C9H6N6 (P-1): theory against experiment

Volume
- calculated, r2SCAN+rVV10: 9.64 Å³/atom
- lab: 10.11 Å³/atom (173 K, diffraction)